At the GGA-PBEsol level, In5AlP4As2 [Cm] (+2% biaxial strain in the (001) plane) shows a strain energy of 8.298 meV/atom and an average of the two in-plane principal stresses (tension taken as positive) of 2.565 GPa.

As measured, S (Fddd) has a volume of 25.32 Å³/atom (diffraction). According to PET-OMAD-S+D3(BJ) (machine-learned potential), S [P3221] has an average volume per atom of 20.8 Å³/atom.